Computed values

We ran DFT-HSE06 on the Sb_S defect (site 2 of 3) in wurtzite-stannite MnCu2SiS4 (site fraction 1/16) and found that its substitution energy is 3.1 eV.

We ran DFT-PBEsol on PdRu4Ti5 (P4/mmm) and found that its elastic constant C33 is 297.2 GPa, its elastic constant C44 is 83.78 GPa, its Poisson's ratio (Hill average) is 0.322, its longitudinal speed of sound in a polycrystal is 6.214 km/s, its transverse speed of sound in a polycrystal is 3.184 km/s and its elastic Debye temperature is 436.9 K.

We ran RS-DDH on Bi substituting for Y in A-type Y2O3 (P-3m1) (1 in 12) and found that its calculated widest gap near the Fermi level is 5.334 eV and its calculated gap between filled and empty levels is 5.334 eV. When undoped Y2O3 (cubic, Ia-3) is measured, the band gap is 5.6 eV.

When Nb7TaAs3P5 (C2) is calculated with DFT-r2SCAN, the calculated gap between filled and empty levels is 0.000 eV.

When the plutonium monoantimonide (001) surface (Fm-3m) (9.2 Å thick layer) is calculated with HSEsol, the density of states within about 0.2 eV of the Fermi level is 0.104 states/eV per atom, the spin polarisation near the Fermi level is 57.52 % and the largest spin moment on one atom is 4.866 μB.

We ran optPBE-vdW on IrLu6Te2 (P-62m) and found that its formation energy is -0.8 eV per atom.

We ran DFT-r2SCAN on the Ta_Ti defect in TiHf2SiC4 (P3m1) (site fraction 1/4) (remark: doubtful) and found that its net spin moment of the cell is 0.250 μB and its largest spin moment on one atom is 0.010 μB.

We ran DFT-r2SCAN on the Heusler SnMnNi2 (110) surface (Fm-3m) (4.2 Å thick layer) and found that its density of states within about 0.2 eV of the Fermi level is 0.615 states/eV per atom, its spin polarisation near the Fermi level is -3.72 % and its largest spin moment on one atom is 4.029 μB.

When the Cu_Ni defect in AuNiTi2 (P4mm) (site fraction 1/8) is calculated with PET-OMat-S (machine-learned potential), the substitution energy is 0.3 eV.

We ran DFT-r2SCAN on the Pd_Y defect (15-fold site) in Mn5Si3-type Y5Si3 (site fraction 1/20) and found that its density of states within about 0.4 eV of the Fermi level is 0.577 states/eV per atom.

When ZnHgCdS3 (P2_1) is calculated with DFT (LDA), the electron effective mass is 0.07 electron masses.

When the Va_O⁰ defect in α-cristobalite silica (P4_12_12) (supercell of 24 atoms) is calculated with DD-r2SCANH, the calculated widest gap near the Fermi level is 9.605 eV and the calculated gap between filled and empty levels is 9.605 eV. In experiments on undoped SiO2 (phase not stated), the band gap is 9.0 eV (indirect).

We ran DFT-r2SCAN on the Va_Pd⁰ defect (next to 12 Pd) in Pd4Mo (R-3m) (in the palladium-rich limit, using a cell of 35 atoms) and found that its formation energy is 1.4 eV.

We ran DFT-HSE06 on triclinic strontium magnesium molybdate and found that its calculated widest gap near the Fermi level is 3.597 eV and its calculated gap between filled and empty levels is 3.597 eV. Experiment gives it an optical gap of 2.7 eV (at room temperature, from the onset of optical absorption).

We ran PET-MAD-S 1.6 (machine-learned potential) on the Ge_Si defect in ZrCo2Si2 (I4/mmm) (site fraction 1/10) and found that its substitution energy is 0.8 eV.

When the Ag3MnS4 (100) surface (I-42m) (14.0 Å thick layer) is calculated with DFT-HSE06, the work function is 6.1 eV.

When the Va_Se⁰ defect (site 4 of 7) in Zn6CdSe7 (R3m) (42-site supercell, all Δμ = 0 relative to the elemental phases) is calculated with DFT-r2SCAN, the formation energy is 3.8 eV.

We ran HISS on a slab model of the (0001) surface of Zn3Ti (~8 Å thick, outermost Zn replaced by Pt) and found that its work function is 4.8 eV.

When Li5Lu (C2/m) is calculated with DFT-HSE06, the calculated band gap is 0.0 eV.

When Se3S (P1) is calculated with HSE03 (remark: doubtful: it includes the strain energy of another functional's geometry), the energy of mixing from Se and S in the C2221 structure is 18.27 meV/atom.

When GaNiTlF6 (P312) is calculated with DFT-HSE06, the calculated band gap is 6.0 eV.

We ran HSEsol on ZrTi4Co (P4/mmm) and found that its magnetic moment is 0.1 μB per atom.

We ran r2SCAN+rVV10 on RhCoTe2Br2 (Pm) (remark: doubtful) and found that its electron effective mass is 0.55 electron masses.

We ran r2SCAN+rVV10 on the GaNi2Ge2 (100) surface (Pmmn) (6.0 Å thick layer) and found that its calculated band gap is 0.0 eV.

When Zn2Cu7Sc3 (R-3m) is calculated with DFT-PBEsol, the elastic constant C33 is 211.2 GPa, the elastic constant C44 is 46.45 GPa and the Poisson's ratio (Hill average) is 0.325.

When the C_i⁰ defect in Ga2Pt3Mg2 (R-3m) (28-site supercell, all Δμ = 0 relative to the elemental phases) is calculated with DFT-HSE06 (remark: doubtful: it includes the strain energy of another functional's geometry), the formation energy is 4.0 eV.

When the Mg2Sr3 (110) surface (P4/mmm) (11.8 Å thick layer) is calculated with DFT-PBEsol, the density of states within about 0.2 eV of the Fermi level is 1.099 states/eV per atom.

We ran DFT-HSE06 on the Va_B⁰ defect in Co3SrB2 (P6/mmm) (supercell of 36 atoms) and found that its density of states within about 0.4 eV of the Fermi level is 0.236 states/eV per atom.

We ran PBE0 on the Bi_Te defect in Mn3Cs2Te4 (Ibam) (site fraction 1/16) (remark: not the ground state; doubtful) and found that its calculated widest gap near the Fermi level is 1.560 eV.

When the (010) surface of Fr2Tl3I5 (C2/m) (5.1 Å film) is calculated with DFT-r2SCAN, the ionization energy is 5.3 eV.

We ran DFT-HSE06 on InAsP2Se6 (P2_1) and found that its volume is 29 Å³ per atom.

When the Hf_V⁰ defect in VTi2Hf2N5 (R-3m) (supercell of 40 atoms) is calculated with r2SCAN-L, the density of states within about 0.4 eV of the Fermi level is 0.443 states/eV per atom.